tetragonal SnZrSr₂O₆ [P4/mmm]; PET-OMat-S (machine-learned potential); V/N: 14 Å^3/atom
monoclinic AlB₅N₃As₃ [C2]; GFN1-xTB (tight binding); V/N: 14 Å^3/atom
trigonal BiZnHgI [P3m1]; LDA; V/N: 33 Å^3/atom
trigonal CrTiN₂ [P3m1], under uniaxial strain of +1.5% in the [0001] direction; PBE; V/N: 12 Å^3/atom
Fe3CoNi2 [P3m1]; EAM (force field); V/N: 11 Å^3/atom
Si; modified Tersoff (force field); V/N: 20 Å^3/atom [experimental value: volume = 20.02 Å³/atom (300 K, diffraction)]
tetragonal Sn₅CuO₆ [P4mm]; vdW-DF-C09; V/N: 17 Å^3/atom
FePtPdNi [Pmmm], -1.5% biaxial strain in the (010) plane; PET-OMat-S (machine-learned potential); V/N: 13 Å^3/atom
trigonal Pt₃TiS₆Se₂ [P3m1], -1.2% equibiaxial strain in (0001); GFN1-xTB (tight binding); V/N: 17 Å^3/atom
cubic WP [Fm-3m]; PBE; V/N: 15 Å^3/atom [experimental value: WP (Pnma): volume = 14.39 Å³/atom (diffraction)]
monoclinic CuNiRh₂ [Cm], under uniaxial strain of +0.75% in the [100] direction; LDA; V/N: 12 Å^3/atom
tetragonal SnSi₃Ge₄ [P-4m2]; GFN1-xTB (tight binding); V/N: 24 Å^3/atom
rhombohedral TaInO₂ [R-3m]; PBEsol; V/N: 15 Å^3/atom
monoclinic HgMnSe₂ [Cm], under uniaxial strain of +1% in the [001] direction; SevenNet-0+D3(BJ) (machine-learned potential); V/N: 27 Å^3/atom
tetragonal Nb₄Ru [I4/mmm], at 3 gigapascals; PET-OMat-S (machine-learned potential); V/N: 18 Å^3/atom
Ti3Nb2Ru5 [P2/m]; MACE-MPA-0 (machine-learned potential); V/N: 15 Å^3/atom
tetragonal Li₄AsH [I4₁/a]; AM05; V/N: 15 Å^3/atom
cubic NaS [Pm-3m], at 6 gigapascals; r2SCAN; V/N: 17 Å^3/atom [experimental value: NaS (R-3m) at ambient pressure: volume = 26.23 Å³/atom (diffraction)]
tetragonal Hg₂SSe [P-4m2]; PBE; V/N: 29 Å^3/atom
tetragonal CdSnO₂ [P4mm], at 4 gigapascals; PBE+D3(BJ); V/N: 15 Å^3/atom
tetragonal Pb₄Pt [P4/nbm], -1.5% equibiaxial strain in (100); PBEsol; V/N: 26 Å^3/atom [experimental value: unstrained Pb4Pt (P4/nbm): volume = 26.55 Å³/atom (diffraction)]
tetragonal SbGa₂AlP₄ [P-4m2]; BLYP; V/N: 25 Å^3/atom
orthorhombic Bi₈AuSb [C222]; PBE; V/N: 32 Å^3/atom
LuAuH2F2 [R3m]; PBE+D3; V/N: 14 Å^3/atom
tetragonal AlIn₂YN₄ [I4/mmm]; MACE-MPA-0+D3(BJ) (machine-learned potential); V/N: 12 Å^3/atom
tetragonal TiZrSr₂O₆ [P4mm], at 6 gigapascals; PBEsol; V/N: 13 Å^3/atom
monoclinic Hf₃CN₂ [P2₁/m]; PBEsol; V/N: 12 Å^3/atom
cubic GeSiO₄ [F-43m], at 5 gigapascals; PET-OMat-S (machine-learned potential); V/N: 18 Å^3/atom
orthorhombic NiCo₂Ti₃Si₃ [Amm2], under uniaxial strain of -1.5% in the [100] direction; PET-OMat-S (machine-learned potential); V/N: 13 Å^3/atom
Sn2Mo2SSe7 [P3m1], -1.6% biaxial strain in the (11-20) plane; rev-vdW-DF2; V/N: 22 Å^3/atom
orthorhombic Nb₂O₅ [Pmm2]; MACE-MPA-0 (machine-learned potential); V/N: 13 Å^3/atom [experimental value: Nb2O5 (C2/c): volume = 11.91 Å³/atom (diffraction)]
tetragonal GeSnSTe [P4/mmm], at 4 gigapascals; r2SCAN; V/N: 25 Å^3/atom